DFT results

- AgCu2Al in Fm-3m: EAM (force field) lowest optical phonon at the zone centre (negative if imaginary) 143.4 cm⁻¹
- wurtzite GaN in P6_3mc, +3% equibiaxial strain in (11-20), other strain components zero: Tersoff (force field) lowest optical phonon at the zone centre (negative if imaginary) 155.3 cm⁻¹
- Ir6TaGeSi in P-6: MACE-MPA-0 (machine-learned potential) lowest optical phonon at the zone centre (negative if imaginary) 26.84 cm⁻¹
- In2CrO6 in P-31m, under uniaxial strain of -1.5% in the [0001] direction: MACE-MPA-0+D3(BJ) (machine-learned potential) lowest optical phonon at the zone centre (negative if imaginary) 48.47 cm⁻¹
- GeSi3 in P2/m, -2.4% equibiaxial strain in (100), other strain components zero: r2SCAN lowest optical phonon at the zone centre (negative if imaginary) 83.97 cm⁻¹
- zincite (ZnO): PET-MAD-S 1.6 (machine-learned potential) lowest optical phonon at the zone centre (negative if imaginary) 91.45 cm⁻¹
- ScZnAlO4 in R3m, -3% equibiaxial strain in (0001), other strain components zero: MACE-MPA-0 (machine-learned potential) lowest optical phonon at the zone centre (negative if imaginary) 105.0 cm⁻¹
- PbSnSTe in Pmm2: PBE lowest optical phonon at the zone centre (negative if imaginary) -44.96 cm⁻¹
- Cd2STe in P-4m2: PET-OMat-S (machine-learned potential) lowest optical phonon at the zone centre (negative if imaginary) 42.48 cm⁻¹
- InGaN2 in P3m1, under uniaxial strain of -4.5% in the [1-100] direction: r2SCAN lowest optical phonon at the zone centre (negative if imaginary) 103.3 cm⁻¹
- TiWGe in P-62m: PET-OMat-S (machine-learned potential) lowest optical phonon at the zone centre (negative if imaginary) 98.88 cm⁻¹
- cubic Na2MoO4, (001)-plane biaxial strain: +2%: PBEsol lowest optical phonon at the zone centre (negative if imaginary) 100.3 cm⁻¹, mean electronic relative permittivity 2.904, long-wavelength refractive index (mean over directions) 1.704, birefringence (extraordinary less ordinary index) -0.012; vs lab value: unstrained Na2MoO4 (Fd-3m): refractive index = 1.714
- β-tridymite SiO2 in P6_3/mmc, +1.6% strain along [0001], no Poisson relaxation: PET-OMAD-S (machine-learned potential) lowest optical phonon at the zone centre (negative if imaginary) -58.13 cm⁻¹
- Cd6S3Se2Te in P31m: Stillinger-Weber (force field) lowest optical phonon at the zone centre (negative if imaginary) 79.46 cm⁻¹
- Pb2SnI6 in P-3m1, (0001)-plane biaxial strain: +3%: r2SCAN+rVV10 lowest optical phonon at the zone centre (negative if imaginary) 13.46 cm⁻¹
- famatinite Ga3AlAs4, (100)-plane biaxial strain: +1%: PET-OMat-S (machine-learned potential) lowest optical phonon at the zone centre (negative if imaginary) 77.39 cm⁻¹
- WS2 in P6_3/mmc, (0001)-plane biaxial strain: +1.2%: PBE+D3(BJ) lowest optical phonon at the zone centre (negative if imaginary) 29.47 cm⁻¹, mean electronic relative permittivity 11.74, long-wavelength refractive index (mean over directions) 3.427; vs lab value: unstrained WS2 (3R, R3m): electronic permittivity = 6.8 (along c, from reflectance at 0.83 um, at liquid-nitrogen temperature); unstrained WS2 (layered, uniaxial, P63/mmc): refractive index = 2.44 (at 1550 nm, along c, spectroscopic ellipsometry)
- SnGeSe4, ultrathin sheet, biaxially strained in plane by -1.2%: PBEsol lowest optical phonon at the zone centre (negative if imaginary) 66.16 cm⁻¹
- greenockite (CdS), +2% equibiaxial strain in (10-10), other strain components zero: SevenNet-l3i5+D3(BJ) (machine-learned potential) lowest optical phonon at the zone centre (negative if imaginary) 39.14 cm⁻¹
- CuGaOS in P3m1: MACE-MPA-0 (machine-learned potential) lowest optical phonon at the zone centre (negative if imaginary) 55.33 cm⁻¹
- Al7P6As in R3m: GFN1-xTB (tight binding) lowest optical phonon at the zone centre (negative if imaginary) 43.64 cm⁻¹
- Mg2CdCaO4 in Cm: SevenNet-0 (machine-learned potential) lowest optical phonon at the zone centre (negative if imaginary) 89.28 cm⁻¹
- C3Si in P-4m2, +2% biaxial strain in the (001) plane: RPBE lowest optical phonon at the zone centre (negative if imaginary) 470.2 cm⁻¹, mean electronic relative permittivity 7.205
- TiNbRu4Al2 in R-3m: PET-OMat-S (machine-learned potential) lowest optical phonon at the zone centre (negative if imaginary) 129.2 cm⁻¹